DFT results

At the GGA-PBE level, Fe2P-type TiO2 shows a volume per atom of 8.5 A^3/atom. In the lab, TiO2 (P42/mnm) shows a volume of 10.40 Å³/atom (diffraction). At the r²SCAN level, RhIrTe4 (rhodium iridium telluride) in P-3m1 shows a ΔEf of -0.38 eV atom⁻¹. At the HSE level, AgHgSBr in P4/mmm shows a calculated lowest direct bandgap of 2.59 eV. According to r²SCAN, Gd2Ir6Be11 in R-3m has a volume per atom of 12.1 A^3/atom. At the r²SCAN level, Li5BeZnGe2 in P3m1 shows a ΔEf of -0.30 eV atom⁻¹. At the r²SCAN level, intermetallic Hf2NiPt in Pmn21 shows a volume per atom of 17.4 A^3/atom. At the r2SCAN+U level, CoV2O5 (cobalt vanadium oxide) in C2/c shows a maximum local magnetic moment of 2.60 μB, a magnetization of 0.60 T and an energy gain of the FM state over the most stable alternative spin configuration of 6.3 meV per magnetic atom. According to r2SCAN+U, Fe11O16 (iron oxide) in P1 has a maximum local magnetic moment of 3.95 μB, a magnetization of 0.15 T and an energy gain of the FM state over the most stable alternative spin configuration of -132 meV per magnetic atom. At the r²SCAN level, K2Mn2O3 (potassium manganese oxide) in P21/c shows a volumetric mass density of 3.60 g/cm3, a ΔE vs. competing phases of 24 meV/atom and a cohesive energy (E_coh) of 4.10 eV atom⁻¹. At the GGA-PBE level, intermetallic HfCuSn in P63mc shows a volumetric mass density of 10.66 g/cm3, a ΔE vs. competing phases of -16 meV/atom, a cohesive energy (E_coh) of 4.63 eV atom⁻¹ and a DOS at the Fermi level of 0.36 per eV per atom. At the r²SCAN level, NaCuFe2O4 (sodium copper iron oxide) in C2 shows a volume per atom of 13.7 A^3/atom. According to r²SCAN, MnCoB2 in P21/m has a maximum local magnetic moment of 2.15 μB, a magnetization of 0.00 T, a magnitude of the spin polarization at the Fermi level of 0.0 % and an energy gain of the FM state over the most stable alternative spin configuration of -10.1 meV per magnetic atom. When Co0.5Mn0.5B (alloy, Pnma) is measured, the saturation moment per atom is 0.4245 μB (VSM).